Simulation summary

Formula, Symmetry, experiment, Functional, Remark, Result
Cs5SnP3, C2/m, -, DFT-r2SCAN, -, E_form -0.4 eV/atom
Li3AlAs2, I-42d, -, DFT-r2SCAN, -, calculated direct gap E_g^dir 1.67 eV
U2Fe2C3, C2/m, -, DFT-r2SCAN, -, incompressibility 137 GPa
BaSc4O6, Cmcm, -, DFT-r2SCAN, -, net spin moment 0.0 μ_B/atom
Ag3In8Ga, P422, -, DFT-PBEsol, -, net spin moment 0.0 μ_B/atom
Y8Pt8O27(010) slab, Cm, -, DFT-r2SCAN, -, IP 5.2 eV
SrHfO3, Pnma, "SrHfO3 (Pnma): band gap = 6.1 eV (film, spectroscopic ellipsometry)", DFT-HSE06, -, calculated direct gap E_g^dir 5.85 eV
NiGeSi2O7, P1, -, r²SCAN+U, the magnetic order is undecided, maximum local moment m_max 1.71 μB; μ_0M_s 0.21 T; E(lowest non-FM order) − E(FM) 0.0 meV per magnetic atom